First-principles data

Within PBEsol, a (11-20)-oriented AsCdInS surface (R3m) (slab thickness = 12.7 Å) is found to have a surface energy of 0.45 J m⁻².
Within LDA, the (110) surface of NbRu2Fe (P4/mmm) (8.8 Å film) is found to have an average DOS within approximately ±0.2 eV of the Fermi level of 1.072 states/eV per atom, a near-E_F spin polarization of -3.32 % and a max. atomic spin moment m_s of 2.793 μ_B.
Within SevenNet-l3i5 (machine-learned potential), a Ge substitutional on Au (GeAu) in Nb-Au compound Nb3Au2 (I4/mmm) (1 out of 10) is found to have a substitution energy E_sub of 0.08 eV.
Within LDA, NaLiTe (Pnma) is found to have a volume per atom of 22.8 Å3/atom. Experimentally, NaLiTe (Pnma) has a volume of 25.07 Å³/atom (diffraction).